Crystal; Symmetry; Case; Functional; Remark; Result; lab value
rhombohedral ordered Si0.5Ge0.25Sn0.25; R-3m; -; DFT-PBEsol; -; computed band gap 0.00 eV; -
tetragonal MnBa2O2Cl2; I4/mmm; -; rVV10; not the ground state; "elastic constant C13 35.21 GPa; elastic constant C33 82.28 GPa; elastic constant C44 21.39 GPa; largest spin moment on one atom 3.899 μB; Poisson's ratio (Hill average) 0.303; longitudinal speed of sound in a polycrystal 4.280 km/s"; -
L12 Pd3Fe; -; at a pressure of 7.5 GPa; DFT-PBEsol; -; magnetic moment 1.08 μB/atom; Pd3Fe (Pm-3m) at ambient pressure: saturation moment per atom = 1.09 μB (experimental moment per formula unit)
cubic InCoNiSc; F-43m; lattice parameters set to ScIrCoIn values; GAM; -; magnetic moment 0.27 μB/atom; -